First-principles data

pyrite-type osmium ditelluride by r2SCAN-L → ΔH_f -0.09 eV/atom
6H-Ba3ZnSb2O9 by PBE0 → calculated E_gap 4.95 eV
hexagonal CsMnBr3 (cesium manganese tribromide) [P63/mmc] by vdW-DF3-opt2 → calculated minimum direct band gap 1.90 eV
C49 zirconium disilicide by PBE+D3 → c33 300 GPa, c44 119 GPa, c66 121 GPa
rhombohedral AsI3 (arsenic(III) iodide) [R-3] by vdW-DF2 → calculated E_gap 1.83 eV; vs experiment: band gap = 2.54 eV (single crystal, linear extrapolation to 0 K)
β-HfB2O5 by B3LYP → calculated E_gap 6.49 eV
cubic double perovskite barium magnesium tungstate by HSE06 → cell volume per atom 13.3 A^3/atom; vs experiment: volume = 13.35 Å³/atom (diffraction)
orthorhombic BaZnOS (barium zinc oxysulfide) [Cmcm] by HSE06+D3 → cell volume per atom 18.7 A^3/atom; vs experiment: volume = 19.47 Å³/atom (240 K, diffraction)